DFT results

* Sn$_2$KSiP$_3$ (Pmc2$_1$, #26): DFT-PBE directionally averaged hole effective mass (harmonic mean) 2.102 mₑ, excess enthalpy over a mechanical mixture of Pnma KSn$_3$P$_3$ and Pnma KSi$_3$P$_3$ 37.50 meV/atom
* TiHfS$_4$ (P2/m, #10), nanosheet, 2 ML: PBE+D3(BJ) directionally averaged hole effective mass (harmonic mean) 0.200 mₑ
* In$_2$AlB$_3$N$_6$ (Cm, #8): DFT-PBE (remark: doubtful) directionally averaged hole effective mass (harmonic mean) 0.596 mₑ
* W$_2$Se$_3$Te (Pmn2$_1$, #31): DFT (LDA) directionally averaged hole effective mass (harmonic mean) 1.028 mₑ
* Al$_3$In$_2$ScN$_6$ (Cm, #8): DFT-PBE (remark: doubtful) directionally averaged hole effective mass (harmonic mean) 1.202 mₑ
* Ge$_7$Si$_3$ (Imm2, #44): PW91 directionally averaged hole effective mass (harmonic mean) 0.108 mₑ
* 2H-WSSe (P63mc), sheet, 3 layers: r2SCAN+D3(BJ) directionally averaged hole effective mass (harmonic mean) 1.087 mₑ
* ZnCdMg$_2$TeSO$_2$ (Pm, #6): DFT-r2SCAN (remark: doubtful: the gap is so narrow that the bands may be inverted) directionally averaged hole effective mass (harmonic mean) 0.362 mₑ
* SnSi$_3$O$_8$ (P2, #3): PBE+D3 directionally averaged hole effective mass (harmonic mean) 1.317 mₑ
* HgSbSe$_2$S, nanosheet: PBEsol+D3 directionally averaged hole effective mass (harmonic mean) 0.257 mₑ
* rhombohedral WS$_2$: rev-vdW-DF2 directionally averaged hole effective mass (harmonic mean) 0.676 mₑ; vs observed: WS2 (single layer, P63/mmc): hole mass = 0.4 m_e (monolayer, film, 110 K, ARPES)
* YScTa2O8 (P2): DFT-PBEsol (remark: doubtful) directionally averaged hole effective mass (harmonic mean) 2.745 mₑ
* In$_2$SeS (R3m, #160): PBE+D3(BJ) directionally averaged hole effective mass (harmonic mean) 0.214 mₑ
* Hf$_2$SrBaO$_6$ (I$\bar{4}$2m, #121): DFT-PBEsol (remark: doubtful) directionally averaged hole effective mass (harmonic mean) 1.496 mₑ
* Mo$_2$S$_3$Se (P2/m, #10), nanosheet, 2 ML: DFT-r2SCAN directionally averaged hole effective mass (harmonic mean) 1.218 mₑ
* ZnCd$_2$MgS$_4$ (P3m1, #156): GLLB-SC directionally averaged hole effective mass (harmonic mean) 0.603 mₑ